First-principles data

AgMnF₃ [Imma, #74]; r²SCAN+U; cell volume per atom 13.5 Å³/atom
UGeSe [P4/nmm]; r²SCAN; cell volume per atom 22.9 Å³/atom [experiment: UGeSe (I4/mmm): volume 21.87 Å³/atom (diffraction)]
Cs₂La₃YCl₁₄ [Cmcm, #63]; r²SCAN; cell volume per atom 30.0 Å³/atom
Na₄SO₅ [C2/c, #15]; r²SCAN; cell volume per atom 12.4 Å³/atom